Simulation summary

In experiments on unstrained MnBi2Se4 (C2/m), the ordered moment is 3.45 μB (single crystal, for Mn, 4.2 K, single-crystal neutron diffraction).
Task: estimate the DFT (r2SCAN) result for MnBi2Se4 (C2/m) (-0.5% biaxial strain in the (001) plane).
Answer: largest spin moment on one atom 4.353 μB

Q: What does PET-OMAD-S+D3(BJ) (machine-learned potential) give for Si2GeN4 (P2_1/m, no. 11) (uniaxially strained by -2% along [010]) (remark: without LO-TO splitting)?
A: The highest zone-center phonon frequency is 1033 cm⁻¹.

As measured, NiZn (Pm-3m) has a volume of 12.30 Å³/atom (diffraction).
Task: estimate the DFT (LDA) result for beta-NiZn (Pm-3m, no. 221).
Answer: volume 11 Å³ per atom

As measured, PtSi (Pnma) has a formation enthalpy of -120 kJ/mol (298.15 K).
Q: What does DFT-PBE give for PtSi (P6_3mc, no. 186)?
A: The formation energy is -0.4 eV per atom.

Task: estimate the HSEsol result for a two-dimensional structure of WMoS4 (biaxially strained in plane by +1.5%).
Answer: ionization potential 6.3 eV

Q: What does DFT-PBE give for Li2TaNbS6 (R3, no. 146)?
A: The volume is 20 Å³ per atom.

Task: estimate the MACE-MPA-0 (machine-learned potential) result for LiAg2 (P-62m, no. 189) (uniaxially strained by -1.2% along [1-100]).
Answer: energy relative to the unstrained cell 0.459 meV/atom and uniaxial stress, positive in tension -0.720 GPa

Measurements on LiNbO3 (R3c) find a shear modulus of 66.86 GPa (trigonal, single crystal, 298 K, Hill average of single-crystal constants, adiabatic, ultrasonic pulse), a Young's modulus of 170 GPa, a C11 of 203 GPa (trigonal, 298 K), a C12 of 53 GPa (single crystal, constant field) and a C13 of 75 GPa (single crystal).
Task: estimate the DFT-PBEsol result for rhombohedral LiNbO3 (R3c, no. 161).
Answer: shear modulus (Hill average) 67.24 GPa, Young's modulus (Hill average) 169.1 GPa, elastic constant C11 202.1 GPa, elastic constant C12 61.44 GPa and elastic constant C13 71.70 GPa

Task: estimate the DFT (r2SCAN) result for K2S2O4ClF (Pm) (-3% uniaxial strain along [100]) (remark: doubtful).
Answer: mean electron effective mass 0.42 electron masses

Q: What does BLYP give for MgZn4S5 (R3m, no. 160) (external pressure of 16 GPa)?
A: The mean electron effective mass is 0.20 electron masses.

Q: What does MACE-MPA-0 (machine-learned potential) give for TiWNi4 (C2/m, no. 12) (-2% biaxial strain parallel to (010))?
A: The energy relative to the unstrained cell is 7.682 meV/atom and the mean in-plane stress, positive in tension is -4.800 GPa.

Task: estimate the PET-MAD-S 1.6 (machine-learned potential) result for a two-dimensional structure of PbZnTe2 (remark: without LO-TO splitting).
Answer: highest zone-center phonon frequency 210 cm⁻¹

Q: What does vdW-DF-cx give for SnGeO4 (Pmn2_1, no. 31) (+2% biaxial strain parallel to (010))?
A: The computed smallest direct gap is 0.332 eV.

Task: estimate the DFT-PBE result for KAgBr2 (P-3m1, no. 164).
Answer: elastic constant C44 4.32 GPa

Q: What does MACE-MPA-0 (machine-learned potential) give for Pb2SnHfO6 (P4/mmm)?
A: The volume is 14 Å³ per atom.

Q: What does DFT-PBEsol give for δ-TiN (remark: without LO-TO splitting)?
A: The highest zone-center phonon frequency is 536 cm⁻¹.

Q: What does DFT (r2SCAN) give for CuAu-ordered Ga2SbAs (remark: without LO-TO splitting)?
A: The highest zone-center phonon frequency is 245 cm⁻¹.

Task: estimate the r2SCAN+rVV10 result for HfN (P63mc) (remark: doubtful: it includes the strain energy of another functional's geometry).
Answer: energy relative to the P63/mmc structure 492.8 meV/atom

Task: estimate the SevenNet-l3i5 (machine-learned potential) result for HfPtTe4 (P2/m, no. 10) (remark: doubtful: it includes the strain energy of another functional's geometry).
Answer: formation energy -0.6 eV per atom

Task: estimate the GW (G₀W₀@PBE) result for Ba2HfO4 (I4/mmm).
Answer: computed band gap 4.7 eV

Task: estimate the DFT (LDA) result for ScGa2N3 (P3m1, no. 156).
Answer: volume 12 Å³ per atom

Task: estimate the RPBE result for In2Al5As7 (I-4m2, no. 119).
Answer: computed band gap 1.4 eV

Q: What does DFT (LDA) give for AgCd (P4/mmm, no. 123)?
A: The elastic Debye temperature is 192.2 K.

Q: What does DFT-PBE give for EuCo2Si2 (I4/mmm, no. 139) (-3% biaxial strain parallel to (001))?
A: The volume is 15 Å³ per atom.

As measured, unstrained FePt (P4/mmm) has a volume of 13.80 Å³/atom (diffraction).
Task: estimate the DFT-PBE result for L10 FePt (P4/mmm, no. 123) (-1.6% biaxial strain parallel to (001)).
Answer: volume 14 Å³ per atom

Task: estimate the DFT (LDA) result for CuSnO2 (Imma, no. 74) (remark: not the ground state).
Answer: density of states within about 0.2 eV of the Fermi level 0.507 states/eV per atom and largest spin moment on one atom 0.000 μB

Q: What does PBE+D3(BJ) give for GaSbSeTe2 (R3m, no. 160)?
A: The volume is 27 Å³ per atom.

Task: estimate the DFT-PBE result for In6Se7 (P2_1/m, no. 11).
Answer: shortest distance from In to its first shell of neighbours 2.681 Å and longest distance from In to its first shell of neighbours 3.527 Å

Task: estimate the PET-OMAD-S (machine-learned potential) result for B4 MgO (at the lattice parameters of ZnO).
Answer: lowest optical phonon at the zone centre (negative if imaginary) 161.6 cm⁻¹

Q: What does r2SCAN+rVV10 give for HfMoTe4 (Pmn2_1, no. 31) (remark: doubtful: it includes the strain energy of another functional's geometry)?
A: The formation energy is -0.5 eV per atom.

Task: estimate the PET-OMat-S (machine-learned potential) result for FeSi-type RuSi (P213) (remark: without LO-TO splitting).
Answer: highest zone-center phonon frequency 430 cm⁻¹

Task: estimate the DFT-PBE result for SbAs (Pm-3m).
Answer: formation energy 0.3 eV per atom